Task: estimate the mBJ result for a Hf-for-Sn substitution in NaCl-type tin monoselenide (with 12.5% hafnium).
Answer: computed widest gap near the Fermi level 0.362 eV and computed gap between filled and empty levels 0.000 eV
Experiment gives undoped SnSe (orthorhombic, Pnma) a band gap of 0.9 eV.

Task: estimate the r²SCAN result for Li<sub>2</sub>CdSiO<sub>4</sub> (Pmn2<sub>1</sub>).
Answer: computed widest gap near the Fermi level 3.442 eV and computed gap between filled and empty levels 3.442 eV

Q: What does evGW@r2SCAN give for a B-for-Ga substitution (site 5 of 5) in ordered Ga<sub>0.875</sub>Al<sub>0.125</sub>P<sub>0.75</sub>As<sub>0.25</sub> (Cmm2) (with 7.14% boron)?
A: The computed widest gap near the Fermi level is 1.726 eV and the computed gap between filled and empty levels is 1.726 eV.

Q: What does HSE06 give for an O-for-F substitution (site 2 of 2) in Ag<sub>2</sub>MnF<sub>6</sub> (C2/m) (with 16.7% oxygen) (remark: doubtful)?
A: The computed widest gap near the Fermi level is 0.993 eV.

Q: What does r²SCAN give for Tl<sub>2</sub>PbZrSe<sub>4</sub> (C2/c)?
A: The computed widest gap near the Fermi level is 0.971 eV and the computed gap between filled and empty levels is 0.971 eV.

Q: What does DD-r2SCANH give for a Sr-for-Ba substitution (9-fold site) in BaSi2-type barium digermanide (1 out of 16)?
A: The computed widest gap near the Fermi level is 1.167 eV and the computed gap between filled and empty levels is 1.167 eV.
Measurements on undoped BaGe2 (orthorhombic, Pnma) find a band gap of 1.0 eV.

Task: estimate the PBEsol result for a Hg-for-Na substitution in ordered Cs<sub>0.5</sub>K<sub>0.5</sub>NaTe (C2/m) (1 out of 8) (remark: doubtful: the moment doesn't fit the electron count, so bands are partly filled on this k-mesh).
Answer: computed widest gap near the Fermi level 0.889 eV and computed gap between filled and empty levels 0.000 eV

Q: What does DD-PBE0 give for Cu substituting for Cd in Mg3CdO4 (Pmn21) (1 in 4) (remark: doubtful)?
A: The computed widest gap near the Fermi level is 4.876 eV.

Task: estimate the HSE06 result for the neutral Li interstitial in BaVAsO<sub>6</sub> (P312) (27 atoms per supercell).
Answer: computed widest gap near the Fermi level 1.880 eV, computed gap between filled and empty levels 0.000 eV, net spin moment of the cell 1 μB and largest spin moment on one atom 0.389 μB

Task: estimate the r2SCAN+D4 result for a neutral La vacancy (site 1 of 2) in La<sub>2</sub>Cd<sub>2</sub>PSbO<sub>2</sub> (P4mm) (32 atoms per supercell).
Answer: computed widest gap near the Fermi level 1.446 eV and computed gap between filled and empty levels 0.000 eV

Q: What does PBE0 give for AgInSe<sub>2</sub>O<sub>8</sub> (C2/m)?
A: The computed widest gap near the Fermi level is 3.813 eV and the computed gap between filled and empty levels is 3.813 eV.

Q: What does LDA give for As substituting for Se (site 3 of 3) in Ge2SSe3 (Cm) (8.33% As)?
A: The computed widest gap near the Fermi level is 0.326 eV and the computed gap between filled and empty levels is 0.326 eV.

Task: estimate the r²SCAN result for a Pb substitutional on Cu in monoclinic YCuW2O8 (#13) (1 out of 4).
Answer: computed widest gap near the Fermi level 0.989 eV and computed gap between filled and empty levels 0.000 eV

Task: estimate the AM05 result for MgSnPAs (I212121).
Answer: computed widest gap near the Fermi level 0.962 eV and computed gap between filled and empty levels 0.962 eV

Q: What does HISS give for Mn<sub>2</sub>Sn<sub>3</sub>O<sub>8</sub> (C2/m)?
A: The computed widest gap near the Fermi level is 2.944 eV, the computed gap between filled and empty levels is 2.944 eV and the largest spin moment on one atom is 4.366 μB.

Q: What does M08-SO give for ordered In<sub>0.375</sub>Ga<sub>0.5</sub>Al<sub>0.125</sub>Sb (Cm)?
A: The computed widest gap near the Fermi level is 1.553 eV and the computed gap between filled and empty levels is 1.553 eV.

Q: What does r2SCAN+rVV10 give for Ca<sub>2</sub>AgO<sub>6</sub>At (R3)?
A: The computed widest gap near the Fermi level is 2.877 eV and the computed gap between filled and empty levels is 0.000 eV.

Task: estimate the HSE06 result for a Hf-for-Mg substitution in wurtzite magnesium telluride (1 out of 18).
Answer: computed widest gap near the Fermi level 2.438 eV, computed gap between filled and empty levels 0.775 eV, net spin moment of the cell 2 μB and largest spin moment on one atom 1.155 μB
In the lab, undoped MgTe (β, wurtzite, P63mc) shows a band gap of 3.49 eV (direct).

Task: estimate the LDA result for Ga5Al3Sb8 (Cm).
Answer: computed widest gap near the Fermi level 0.260 eV and computed gap between filled and empty levels 0.260 eV

Task: estimate the HSE06 result for neutral interstitial O in germania (Pna2<sub>1</sub>) (24 atoms per supercell).
Answer: computed widest gap near the Fermi level 4.647 eV and computed gap between filled and empty levels 4.647 eV
Experimentally, undoped GeO2 (rutile, P42/mnm) has an optical gap of 5.35 eV (direct-allowed transition).

Task: estimate the WC result for a Ca-for-Na substitution in NaAg<sub>2</sub>BiBr<sub>6</sub> (R3) (1 out of 4).
Answer: computed widest gap near the Fermi level 1.920 eV and computed gap between filled and empty levels 0.000 eV

Task: estimate the HSE06 result for a neutral K vacancy in KMgAuSe2 (P2/c) (30-atom cell).
Answer: computed widest gap near the Fermi level 3.044 eV and computed gap between filled and empty levels 0.000 eV

Q: What does LAK give for an As-for-Se substitution (9-fold site) in barium titanium selenide (P3m1) (with 5.56% arsenic)?
A: The computed widest gap near the Fermi level is 0.656 eV and the computed gap between filled and empty levels is 0.000 eV.
In the lab, undoped BaTiSe3 (P31c) shows a band gap of 0.2 eV (lowest absorption edge in polarised infrared transmission).

Task: estimate the HSE06 result for a neutral Te vacancy (site 2 of 2) in a sheet of SiTe2 (24-atom cell).
Answer: computed widest gap near the Fermi level 2.196 eV and computed gap between filled and empty levels 2.196 eV